First-principles data

wurtzite CdSe, at 4 GPa
functional: DFT-LDA
V/N: 25.5 Å3/atom
experiment: CdSe (P63mc) at ambient pressure: volume 28.05 Å³/atom (diffraction)

pyrite-type RuSe2
functional: DFT (PBE)
V/N: 18.0 Å3/atom
experiment: volume 17.42 Å³/atom (diffraction)